Computed values

CuNbO3 in R-3c; PBEsol; bulk modulus B0: 229 GPa
CsCl-type ZnAg; CHGNet 0.3.0 (machine-learned potential); bulk modulus B0: 84 GPa
In3AlAs3Sb in Pmm2, #25; PET-OMAD-S (machine-learned potential); bulk modulus B0: 53 GPa
fcc Ir in Fm-3m, #225; PBEsol; bulk modulus B0: 390 GPa [experimental value: bulk modulus 326 GPa (powder, synchrotron XRD in diamond anvil cell)]
2H epsilon-GaSe; r2SCAN+D3(BJ); bulk modulus B0: 31 GPa [experimental value: bulk modulus 34 GPa (give or take 2, by compression)]
BaSrSnTiO6 in Pmmm, #47; MACE-MPA-0 (machine-learned potential); bulk modulus B0: 149 GPa
MgCd4O5 in R3m, #160; LDA; bulk modulus B0: 118 GPa
KFe2Hg9 in P6/mmm, #191; MACE-MPA-0 (machine-learned potential); bulk modulus B0: 27 GPa
AlF3 in Pm-3m, #221; PBE; bulk modulus B0: 124 GPa [experimental value: AlF3 (R-3c): bulk modulus 53.06 GPa (powder, 295 K, diamond-anvil X-ray diffraction)]
AlAs in Fm-3m, #225, constrained to the SnAs lattice; PBE; bulk modulus B0: 17 GPa [experimental value: unstrained AlAs (zincblende, F-43m): bulk modulus 77.9 GPa]
Ag in Fm-3m, #225; PBE; bulk modulus B0: 92 GPa [experimental value: bulk modulus 100.7 GPa (fcc)]
KLiVF6 in F-43m, #216; PET-OMat-S (machine-learned potential); bulk modulus B0: 36 GPa
CSi3 in P-4m2, #115; LDA; bulk modulus B0: 133 GPa
Al2AsSb in P-4m2, #115; LDA; bulk modulus B0: 64 GPa
SrAlSiH in P3m1, #156; rVV10; bulk modulus B0: 52 GPa
YGaN2 in R-3m, #166; PET-MAD-S 1.6 (machine-learned potential); bulk modulus B0: 185 GPa
Zr2TiS3Se3 in P3m1, #156; MACE-MPA-0+D3(BJ) (machine-learned potential); bulk modulus B0: 41 GPa
SrCaO2 in P-6m2; PBE; bulk modulus B0: 87 GPa
TaNbRu2 in P4/mmm; PET-OMat-S (machine-learned potential); bulk modulus B0: 225 GPa
SnGeSeTe in P4/mmm, #123; PET-OMat-S (machine-learned potential); bulk modulus B0: 46 GPa
RbH8GaN4 in P4/n; SevenNet-l3i5+D3(BJ) (machine-learned potential); bulk modulus B0: 14 GPa
KNa2AgO2 in I4mm, #107; MACE-MPA-0 (machine-learned potential); bulk modulus B0: 34 GPa
In3GaP4 in P-43m, #215, constrained to the In3GaAs4 lattice; SevenNet-0 (machine-learned potential); bulk modulus B0: 33 GPa
FeHf2NbO8 in Cmm2, #35; PET-OMat-S (machine-learned potential); bulk modulus B0: 195 GPa
WMoCuAl5 in P4/mmm, #123; EAM (force field); bulk modulus B0: 97 GPa
CaF2-type NiSi2; r²SCAN; bulk modulus B0: 164 GPa
Ta3Nb3Sn2 in Pmm2, #25; MACE-MPA-0 (machine-learned potential); bulk modulus B0: 158 GPa
In8P5As3 in Pm, #6; SevenNet-l3i5 (machine-learned potential); bulk modulus B0: 53 GPa
MnFe2Pt4Co5 in Pmmm, #47; SevenNet-l3i5 (machine-learned potential); bulk modulus B0: 212 GPa
Mg4CdSnO6 in P-3m1, #164; PET-OMat-S (machine-learned potential); bulk modulus B0: 130 GPa
Ga4P2AsSb in R3m, #160; GFN1-xTB (tight binding) (remark: doubtful: the cell is unstable against strain in DFT); bulk modulus B0: 62 GPa
hexagonal diamond Si in P6_3/mmc, #194; SCC-DFTB (tight binding); bulk modulus B0: 98 GPa [experimental value: Si (Fd-3m): bulk modulus 98.8 GPa (300 K)]